First-principles data

monoclinic sodium nickel aluminum oxide (NaNiAlO4) [#10]; r2SCAN+rVV10; net moment 0.00 μB/atom
rhombohedral NbBS [#160]; r2SCAN+rVV10; volume 14.0 Å³/atom
tetragonal iron molybdenum oxide (Fe2MoO4) [#88]; r2SCAN+U; theoretical band gap 1.93 eV
rhombohedral Mg2WTe2Cl4 [#160]; r2SCAN; net moment 0.00 μB/atom
rhombohedral GdYbON [#160]; r2SCAN; energy of formation -2.50 eV/atom
monoclinic Cs-Mg-Pb compound Cs2MgPb4 [#4], spin polarization neglected; PBE; density 5.42 g/cm³; cohesive energy 2.27 eV/atom
orthorhombic Sc-Rh-Bi compound ScRhBi [#62]; r2SCAN; energy of formation -0.65 eV/atom
Fe3Ir4Al [P-3m1]; r2SCAN; net moment 0.20 μB/atom
cubic Ti-Pt compound Ti3Pt [#223]; r2SCAN; net moment 0.12 μB/atom
chalcopyrite-type ZnSnP2; G0W0 from r2SCAN; excess of the least direct gap over the band gap by G0W0 from r2SCAN 0.00 eV
TlAlF4 [I-42m]; PBE; density 4.02 g/cm³; energy above competing phases 45 meV/atom; cohesive energy 4.61 eV/atom; vs measured: TlAlF4 (tetragonal, P4/mmm): density = 6.09 g/cm³
Ba2ZnS3 [Cmcm]; HSEsol; theoretical band gap 2.85 eV; vs measured: Ba2ZnS3 (Pnma): band gap = 3.18 eV (powder, optical absorption spectrum)
orthorhombic zinc cobalt fluoride (ZnCo2F6) [#71]; r2SCAN+rVV10; largest atomic moment 2.67 μB; magnetisation 0.00 T; lead of parallel spins over the best other order -10 meV per magnetic atom
monoclinic potassium technetium chloride (KTcCl3) [#15]; r2SCAN+rVV10; net moment 0.00 μB/atom
monoclinic ordered LuI1.25Cl1.75 [#5]; r2SCAN+rVV10; net moment 0.00 μB/atom
LiTi2Cl6 [C2]; r2SCAN+U+rVV10; density 2.65 g/cm³
Li2SiF6 [P312]; DD-r2SCANH; excess of the least direct gap over the band gap by DD-r2SCANH 0.17 eV
monoclinic Co(OH)3·H2O [#4]; r2SCAN+U+rVV10; density 3.06 g/cm³; energy above competing phases 35 meV/atom
rhombohedral calcium indium arsenide (CaIn2As2) [#166]; r2SCAN+rVV10; net moment 0.00 μB/atom
monoclinic copper molybdenum chloride (CuMoCl5) [#12]; r2SCAN+rVV10; largest atomic moment 1.46 μB; magnetisation 0.00 T
rhombohedral calcium manganese titanium nitride (Ca2MnTiN4) [#166]; r2SCAN; theoretical band gap 0.34 eV
monoclinic VO(OH) [#14]; r2SCAN+rVV10; shear modulus 97 GPa; Young's modulus 242 GPa
orthorhombic yttrium iron carbide (Y2FeC2) [#62]; r2SCAN; energy of formation -0.29 eV/atom
tetragonal lanthanum iron phosphide (LaFe2P2) [#139], double counting: fixed, kelvin: 600; PBEsol+DMFT at 600 K with a fixed double counting; magnetic ions' share of the states at the poorer edge of the gap by DMFT, taken as 0 if there is no gap or a wide band sets it 0.0 %
triclinic lithium mercury oxide (Li4HgO3) [#2]; r2SCAN; net moment 0.00 μB/atom
orthorhombic barium gadolinium oxide (BaGd2O4) [#63]; r2SCAN; energy of formation -3.44 eV/atom
tetragonal Li2Th3Sb2O4 [#139]; r2SCAN; volume 18.5 Å³/atom
tetragonal Sm-Au-Bi compound SmAuBi2 [#129]; PBEsol; PBEsol gap of the bands other than f, at the valence in the Hubbard-I limit 0.0 eV
tetragonal Mn6Zn2CN [#123]; r2SCAN; density 6.45 g/cm³; energy above competing phases -7 meV/atom; cohesive energy 3.72 eV/atom; states at Fermi level 0.36 per eV per atom
trigonal Sr2SeBr2 [#164]; HSE06; theoretical least direct gap 4.70 eV
zinc selenide (ZnSe); r2SCAN+rVV10; volume 22.4 Å³/atom; vs measured: volume = 22.55 Å³/atom (diffraction)
tetragonal rubidium silver niobium oxide (RbAg2NbO4) [#121]; HSE06; energy of formation -1.57 eV/atom